We ran r2SCAN on Ti₂IrSi₂(010) (C2/m) (d_slab = 7.7 Å) and found that its surface energy γ is 2.40 J/m². When In₆AlGaPtO₈ (F-43m) is calculated with SevenNet-l3i5 (machine-learned potential), the volume is 15.3 A^3/atom. We ran r2SCAN on a neutral S-on-W antisite defect (site 2 of 3) in ordered W₀.₇₅Mo₀.₂₅S₀.₅Te₁.₅ (Pmm2) (48 atoms per supercell, pure elements as reference) (remark: doubtful: it includes the strain energy of another functional's geometry) and found that its defect formation energy is 3.96 eV. When a P dopant on a N site in tantalum nitride (TaN) (I4₁md) (1 in every 18 substituted) is calculated with SevenNet-0 (machine-learned potential), the substitutional energy is 3.01 eV. When Tl₂HgBr₄ (C2/m) is calculated with HSE06, the ΔEf is -0.82 eV atom⁻¹. We ran LDA on Ti₃Pd₂Al₂ (R-3m) and found that its DOS near EF (about ±0.4 eV) is 1.075 states/eV per atom, its electron spin polarization in an energy window around EF is 3.93 % and its max. atomic spin moment ms is 0.744 μ_B. When CsTiTeSe (Cc) is calculated with PBEsol, the net magnetization is 0.25 Bohr magnetons per atom. When a neutral In vacancy (site 2 of 5) in In2PAs (Pmm2) (32-atom cell) is calculated with N12 (remark: doubtful: the moment doesn't fit the electron count, so bands are partly filled on this k-mesh), the total spin moment per cell is 1.22 μ_B and the max. atomic spin moment ms is 0.145 μ_B. When a neutral missing Ti atom (site 1 of 2) in Ti₃CoS₆ (R-3) (simulation box of 30 atoms) is calculated with LDA, the DOS near EF (about ±0.4 eV) is 0.512 states/eV per atom. We ran LDA on a Fe dopant on a vanadium site in MAX-phase V₂GaC (x_Fe = 25%) and found that its DOS near EF (about ±0.4 eV) is 0.721 states/eV per atom, its total spin moment per cell is 0.000 μ_B and its max. atomic spin moment ms is 0.000 μ_B. We ran DD-RSH-CAM on MoBiF₆ (R-3) and found that its computed largest energy gap near the Fermi level is 5.883 eV, its computed highest occupied to lowest unoccupied eigenvalue gap is 5.883 eV and its max. atomic spin moment ms is 2.683 μ_B. When FeCo₅Zn₂(100) (I4/mmm) (d_slab = 5.9 Å) is calculated with HSE06 (remark: doubtful: the cells may be in different spin or electronic states, so their differences needn't come from the stated change), the DOS near EF (about ±0.2 eV) is 0.225 states/eV per atom, the electron spin polarization in an energy window around EF is 34.40 % and the max. atomic spin moment ms is 3.309 μ_B. We ran r2SCAN on Sb substituting for Ge (site 2 of 2) in Co2Ge3O8 (C2/m) (1 in 6) and found that its total spin moment per cell is 11.09 μ_B and its max. atomic spin moment ms is 2.499 μ_B. When an isolated sheet of TaW₂S₃Se₃ (Cm) (3 layers thick) is calculated with HSE06+D3(BJ), the DOS near EF (about ±0.2 eV) is 0.241 states/eV per atom. When Mn₃Rh(111) (Pm-3m) (d_slab = 6.2 Å) is calculated with PBEsol (remark: doubtful), the surface energy γ is 2.63 J/m². When Sr₆SiSn₂ (P-62m) is calculated with PBEsol, the arithmetic mean of the Voigt and Reuss shear moduli is 18.46 GPa, the Young's modulus E in the Hill approximation is 45.91 GPa, the C11 is 51.24 GPa, the C12 is 21.54 GPa, the C13 is 16.78 GPa and the C33 is 55.82 GPa. Experimentally, bulk Cu2SiS3 (Cc) has a band gap of 2.56 eV (powder). When Cu₂SiS₃(100) (Cmc2₁) (d_slab = 16.2 Å) is calculated with HSE06, the computed bandgap is 2.70 eV. We ran BLYP on IrGaGe₂(110) (Cmcm) (d_slab = 10.7 Å) and found that its WF is 3.90 eV. When La₄Y₂C₃Se₃ (C2/m) is calculated with PBEsol, the arithmetic mean of the Voigt and Reuss shear moduli is 50.64 GPa, the Young's modulus E in the Hill approximation is 127.5 GPa, the highest Γ-point phonon frequency of the simulation cell is 393.7 cm^-1, the ν (Hill average) is 0.259, the longitudinal wave velocity of the polycrystalline aggregate is 5.007 km s⁻¹ and the transverse elastic wave velocity in the polycrystal is 2.855 km s⁻¹. We ran r²SCAN+rVV10 on Si substituting for Al (site 4 of 4) in Ga4Al4As7Sb (Cm) (1 in 8) (remark: doubtful) and found that its substitutional energy is 2.01 eV. When Rb₂PdF₆(111) (Fm-3m) (d_slab = 4.9 Å) is calculated with HSE06, the electron affinity χ is 3.67 eV. We ran LDA on ScHfCo₂ (P4/mmm) and found that its net magnetization is 0.00 Bohr magnetons per atom. We ran PBEsol on a Rh dopant on a Sr site in strontium metasilicate (SrSiO₃) (Pm-3m) (1 in every 8 substituted) and found that its total spin moment per cell is 3 μ_B and its max. atomic spin moment ms is 2.277 μ_B. When Mg₃NiAu₂ (P4/mmm) is calculated with MVS, the DOS near EF (about ±0.4 eV) is 0.368 states/eV per atom. When beryllium diphosphide (BeP₂) (C2/c) is calculated with r2SCAN, the ΔEf is -0.40 eV atom⁻¹. When a neutral Ge-on-As antisite defect in La₂Ni₂GeAs (P-6m2) (24 atoms per supercell, pure elements as reference) is calculated with LDA (remark: doubtful: it includes the strain energy of another functional's geometry), the defect formation energy is 1.23 eV. When a neutral Be-on-Ta antisite defect in Be₁₇Ta₂ (R-3m) (in the tantalum-rich limit, using a cell of 38 atoms) is calculated with HSE06 (remark: doubtful: it includes the strain energy of another functional's geometry), the defect formation energy is 2.77 eV. When RbMn5S8 (C2/m) is calculated with SevenNet-l3i5 (machine-learned potential), the arithmetic mean of the Voigt and Reuss shear moduli is 20.77 GPa, the Young's modulus E in the Hill approximation is 36.18 GPa, the highest Γ-point phonon frequency of the simulation cell is 320.9 cm^-1, the ν (Hill average) is -0.129, the longitudinal wave velocity of the polycrystalline aggregate is 3.058 km s⁻¹ and the transverse elastic wave velocity in the polycrystal is 2.283 km s⁻¹. We ran r2SCAN on VMoMnFeAl (R3m) and found that its DOS near EF (about ±0.2 eV) is 0.490 states/eV per atom. When the (101) surface of Hf4AlP (P4/mcc) (4.1 Å film) is calculated with MVS, the WF is 3.78 eV. We ran LDA on Sc₂MnFeCGe₂ (Cm) and found that its DOS near EF (about ±0.2 eV) is 0.777 states/eV per atom, its electron spin polarization in an energy window around EF is -2.35 % and its max. atomic spin moment ms is 0.691 μ_B. When W substituting for Sn in Cu2ZnSnS4 (I-42m) (1 in 5) is calculated with LDA, the total spin moment per cell is 1.926 μ_B and the max. atomic spin moment ms is 1.222 μ_B.